{"compound": "monoclinic ordered Sn0.25Ge0.75Se", "space_group": "#6", "method": "optB88-vdW", "remark": "doubtful: it includes the strain energy of another functional's geometry", "E_form [eV atom⁻¹]": -0.34}
{"compound": "monoclinic InSb3Se3Te3", "space_group": "#8", "method": "PBE+D3(BJ)", "volume [Å3/atom]": 29.2}
{"compound": "cubic double perovskite barium ferromolybdate", "system": "4 GPa", "experiment": "Ba2FeMoO6 (Fm-3m) at ambient pressure: volume 13.13 Å³/atom (diffraction)", "method": "DFT-PBE", "volume [Å3/atom]": 13.1}
{"compound": "tetragonal Ga2NSb", "space_group": "#115", "method": "PET-OMAD-S (machine-learned potential)", "remark": "without LO-TO splitting", "highest optical phonon frequency at Γ [cm^-1]": 439}
{"compound": "orthorhombic ordered W0.375Mo0.625N", "space_group": "#25", "system": "Pmm2-type order, 56% pairs of dissimilar atoms", "method": "DFT (LDA)", "minimum optical phonon frequency ω_min at the Γ point (imaginary modes negative) [cm^-1]": 86.82}
{"compound": "trigonal ordered GaTe0.25Se0.75", "space_group": "#156", "system": "biaxially strained by -0.5% in the (0001) plane", "method": "r2SCAN+rVV10", "hole effective mass (harmonic mean over directions) [m_0]": 0.224}
{"compound": "rhombohedral ZrSi2N4", "space_group": "#160", "method": "PET-OMAD-S (machine-learned potential)", "E_form [eV atom⁻¹]": -1.05}
{"compound": "tetragonal YPd2Sb2", "space_group": "#129", "method": "LAK", "near-Fermi-level density of states (DOS, window half-width ≈ 0.2 eV) [states/eV per atom]": 0.455}
{"compound": "orthorhombic ordered Hf0.25Zr0.25Ti0.5O2", "space_group": "#21", "method": "DFT-PBE", "calculated bandgap energy [eV]": 2.21}
{"compound": "orthorhombic HfTa4C5 (tetratantalum hafnium pentacarbide)", "space_group": "#71", "experiment": "Ta0.8Hf0.2C (alloy, Fm-3m): Young's modulus 484 GPa (nanoindentation)", "method": "MACE-MPA-0 (machine-learned potential)", "Voigt–Reuss–Hill shear modulus [GPa]": 224.8, "E_VRH [GPa]": 558.8, "ν (Hill average)": 0.243, "isotropic aggregate VP [km/s]": 6.864, "S-wave velocity of the polycrystalline material [km/s]": 4.002, "Debye temperature ΘD from the average sound velocity [K]": 587.5}
{"compound": "rhombohedral GaBP2", "space_group": "#160", "method": "DFT (LDA)", "volume [Å3/atom]": 15.4}
{"compound": "B1 gallium(III) phosphide", "experiment": "GaP (sphalerite, F-43m): formation enthalpy -24.8 kcal/mol (298 K, from cell with red phosphorus, emf)", "method": "PBE+D3", "remark": "doubtful: it includes the strain energy of another functional's geometry", "E_form [eV atom⁻¹]": -0.06}
{"compound": "cotunnite-type barium iodide", "system": "+2.25% [100] uniaxial strain", "experiment": "BaI2 (Pnma): a = 8.922, b = 5.304, c = 10.695 Å (quoted from Brackett et al., on the paper's own axes); unstrained BaI2 (orthorhombic, Pnma): density 5.15 g/cm³ (298 K)", "method": "DFT-PBE", "lattice parameter a [Å]": 9.173, "lattice constant b [Å]": 5.370, "unit cell dimension c [Å]": 10.79, "calculated density [g/cm^3]": 4.890, "⟨dNN⟩ [Å]": 3.541, "minimum first-shell distance around Ba [Å]": 3.514}
{"compound": "AgAlSeTe", "space_group": "Cc", "system": "-1.2% biaxial strain in the (001) plane", "method": "PET-OMAD-S (machine-learned potential)", "strain-induced change in total energy [meV per atom]": 1.143, "average in-plane stress (tensile positive) [GPa]": -0.577}
{"compound": "hexagonal Sc3NSe3", "space_group": "#189", "system": "-1.5% [11-20] uniaxial strain", "method": "DFT-PBEsol", "lattice parameter a [Å]": 6.646, "unit cell dimension c [Å]": 3.561, "calculated density [g/cm^3]": 4.754, "⟨dNN⟩ [Å]": 2.304, "minimum first-shell distance around N [Å]": 1.911, "longest N–X distance (X = first-shell neighbor) [Å]": 1.918}
{"compound": "trigonal ordered Sn0.2Si0.8C", "space_group": "#156", "method": "DFT-PBEsol", "minimum optical phonon frequency ω_min at the Γ point (imaginary modes negative) [cm^-1]": 100.4, "average electronic part of the relative permittivity": 7.675, "zero-frequency electronic refractive index (directional average)": 2.770, "birefringence n∥ − n⊥ relative to the optic axis": 0.104}